First-principles data

GGA-PBEsol run on SrCa4MgS6 (space group C2/m) finished: hole eff. mass (directional harmonic avg.) = 0.481 m0, median optical transition energy = 6.163 eV
r2SCAN meta-GGA run on Ruddlesden–Popper Sr4Cr3O10, (001) biaxial strain, ε = -1.6% (remark: not the ground state) finished: strain along the (001) plane normal = 1.504 %
CAM-B3LYP run on PbZn7O8 (space group P3m1) finished: calculated band gap = 5.29 eV
HSE06+D3 run on C7H6N2 (space group P2_1), under an applied pressure of 0.5 GPa finished: electron effective mass m* = 2.72 m0
mBEEF run on TiPdSi (space group Pnma) finished: V/N = 14.5 Å³ per atom
HSE06 hybrid DFT run on AgBC4PN3 (space group R3m) (remark: doubtful) finished: hole eff. mass (directional harmonic avg.) = 2.607 m0
mBEEF run on NbW4PtAl2 (space group Pm) finished: formation enthalpy = -0.14 eV/atom
PET-MAD-S 1.6+D3(BJ) (machine-learned potential) run on RbPbP (space group P63mc) finished: min. optical phonon freq. at Γ (imag. as negative) = 35.08 cm^-1
r2SCAN meta-GGA run on CuSnCl3 (space group Pm) finished: min. optical phonon freq. at Γ (imag. as negative) = 18.05 cm^-1
GGA-PBEsol run on BaSrIn4O8 (space group Pm) finished: hole eff. mass (directional harmonic avg.) = 1.447 m0
r2SCAN meta-GGA run on Ba2UP2O10 (space group C2/m) finished: cell parameter a = 12.63 Å, b-axis lattice constant = 5.457 Å, c-axis lattice parameter = 7.006 Å, crystal density = 5.187 g cm⁻³, average nearest-neighbor distance = 1.738 Å, β (conventional cell) = 103.1 ° [experiment: a = 12.602, b = 5.388, c = 6.953 Å (293 K, X-ray diffraction, on the paper's own axes)]
r²SCAN+D4 run on InSH (space group Pm), under uniaxial strain of +2% in the [001] direction finished: hole eff. mass (directional harmonic avg.) = 2.533 m0